Within LDA, AuCuAl4(110) (Cmme) (8.8 Å slab) is found to have a theoretical energy band gap of 0.00 eV.
Measurements on TiSi2 (Fddd) find a = 4.8, b = 8.268, c = 8.552 Å (diffraction, on the paper's own axes) and a density of 4.043 g/cm³. Within PBEsol, C54 TiSi2 (Fddd) is found to have an a-axis length of 4.764 Å, a b-axis length of 8.179 Å, a lattice constant c of 8.523 Å, a calculated density of 4.161 g/cc, a mean nearest-neighbour (NN) spacing of 2.528 Å and a closest atom–atom distance of 2.521 Å.